Computed values

Mg5Au3 (space group I4/mcm), (100) surface, 10.6 Å film by DFT-LDA -> electronic density of states near the Fermi level (within about 0.2 eV) 0.385 states/eV per atom
C1 N2 Na2 (space group C2/m), (010) facet, 19.8 Å thick by N12 -> ionization energy 4.10 eV
LaThPt4Si4 (space group C2/m), neutral Si vacancy (site 2 of 2), 30-atom cell by r²SCAN -> electronic density of states near the Fermi level (within about 0.4 eV) 0.491 states/eV per atom
ordered ZrCuSiAs0.5P0.5 (space group P4mm) by r2SCAN-L -> electronic density of states near the Fermi level (within about 0.4 eV) 0.194 states/eV per atom
NbV2C (space group Cmcm) by r²SCAN -> unit cell dimension a 3.087 angstrom, b-axis lattice constant 8.872 angstrom, c 6.917 angstrom
ordered Si3.5Ge1.5C2 (space group P1), point defect V(C)⁰ (site 2 of 4), 28 atoms per supercell by r²SCAN -> electronic density of states near the Fermi level (within about 0.4 eV) 0.117 states/eV per atom
ordered BaS0.25Se0.75 (space group Pmmm) by GGA-PBEsol -> ε(0) 14.4
Ba2ZrTiO6 (space group Fm-3m) by HSE -> theoretical max. energy gap near EF 3.847 eV, theoretical E_LUMO − E_HOMO 3.847 eV [measured: Ba2ZrTiO6 (alloy, Pm-3m): band gap = 3.3 eV (diffuse reflectance)]
ordered Sc0.5In0.25Al0.25N (space group P4mm), (110) facet, 11.1 Å thick by HISS -> ionization energy 4.66 eV
ordered Cs1.5Rb0.5CdPb (space group Pm), point defect V(Cs)⁰ (site 3 of 3), 32 atoms per supercell by DFT-LDA (remark: doubtful) -> net spin magnetisation per cell 0.202 Bohr magnetons, highest spin magnetic moment among all atomic sites 0.044 Bohr magnetons
Ag1 Hf1 Nb1 (space group P4/nmm) by GAM -> heat of formation 0.03 eV atom⁻¹
Pt3S2Se4, sheet by GGA-PBEsol -> theoretical electronic band gap 1.39 eV
1T-NbS2 (space group P-3m1), Pd substituting for Nb, 1 in 9 by PET-OMAD-S (machine-learned potential) (remark: doubtful: it includes the strain energy of another functional's geometry) -> ΔE_sub 3.17 eV
Zr4Ru3Rh (space group Amm2) by GGA-PBEsol (remark: doubtful: the cell and its end members may not have kept one structure) -> energy relative to the composition-weighted average of ZrRh and ZrRu in their Cmcm forms 2.155 meV/atom
Ge6 Ni1 Y2 (space group Amm2), (010) facet, 7.9 Å thick by r2SCAN+SOC (remark: doubtful) -> electronic density of states near the Fermi level (within about 0.2 eV) 0.395 states/eV per atom
Ba1 Cu2 Mg1 (space group P63/mmc), (11-20) facet, 9.0 Å thick by HSE12 -> theoretical electronic band gap 0.00 eV
Au3 Cu2 (space group C2/m), (001) facet, 4.5 Å thick by HSE (remark: doubtful: the k-mesh, or the interpolation on it, may be too coarse) -> electronic density of states near the Fermi level (within about 0.2 eV) 0.209 states/eV per atom
Au1 Bi1 Te3 (space group Cmc21) by GGA-PBEsol (remark: doubtful: the gap is so narrow that the bands may be inverted) -> average electron effective mass 0.22 m₀
Mo8 Nb3 W1 (space group Immm) by r2SCAN+SOC (remark: doubtful: it includes the strain energy of another functional's geometry) -> heat of formation -0.09 eV atom⁻¹
Sc3Zr2Co2 (space group C2/m), (001) surface, 14.9 Å film by r²SCAN -> surface energy 1.54 J/m^2
Al2 As1 Ga1 P2 (space group Cm), point defect Cu(i)⁰, 36-atom supercell, elemental reference states by DFT-LDA (remark: doubtful: it includes the strain energy of another functional's geometry) -> ΔEf 1.70 eV
Ga2 In3 Sn2 (space group C2/m), (100) facet, 10.2 Å thick by r²SCAN -> surface energy 0.45 J/m^2
Ag2 La1 Zn2 (space group I4/mmm), (100) facet, 6.4 Å thick by HSE -> electronic density of states near the Fermi level (within about 0.2 eV) 0.588 states/eV per atom
FrK2NbO4 (space group I-42m), neutral Fr interstitial, 32-atom cell, from the pure elements by r2SCAN+rVV10 -> ΔEf 3.31 eV
Cd2 Mg1 Te3 (space group Cc), point defect Ga(Cd) (site 2 of 2), 1/12 substitution by r²SCAN (remark: doubtful) -> ΔE_sub 1.28 eV
Co1 Pt1 (space group I41/amd) by r²SCAN -> electronic density of states near the Fermi level (within about 0.2 eV) 0.720 states/eV per atom, Fermi-surface average of vF 4.207 10⁵ m/s, spin polarization near the Fermi level -56.96 %, highest spin magnetic moment among all atomic sites 2.064 Bohr magnetons [measured: Co1 Pt1 (P4/mmm): ordered moment = 1.7 μB (powder, for Co, neutron diffraction)]
Ga1 In1 S3 (space group Cmc21) by BEEF-vdW -> optical transition energy (median) 5.378 eV
ordered GaTe0.375Se0.5S0.125 (space group P1), point defect P(Se) (site 3 of 4), 1/8 substitution by rVV10 -> unit cell dimension a 3.954 angstrom, b-axis lattice constant 6.853 angstrom, c 16.48 angstrom, average bond length at the dopant site (3 nearest neighbors) 2.366 angstrom, relative change in mean atomic volume -1.556 %
Ge1 Nb1 Sc1 (space group P4/nmm), (001) facet, 7.4 Å thick by r²SCAN -> surface energy 1.13 J/m^2
F2 O1 Pt1 (space group Pca21), 2D sheet, 1L by rVV10 -> average electron effective mass 2.91 m₀
YNb2Al4 (space group I4/mmm), Ta substituting for Nb, 1 in 8 by r2SCAN+SOC (remark: doubtful: it includes the strain energy of another functional's geometry) -> ΔE_sub 0.17 eV
Ba3Ru2O7 (space group I4/mmm) by GGA-PBEsol -> electronic density of states near the Fermi level (within about 0.4 eV) 0.626 states/eV per atom, spin polarization near the Fermi level -3.36 %, highest spin magnetic moment among all atomic sites 0.465 Bohr magnetons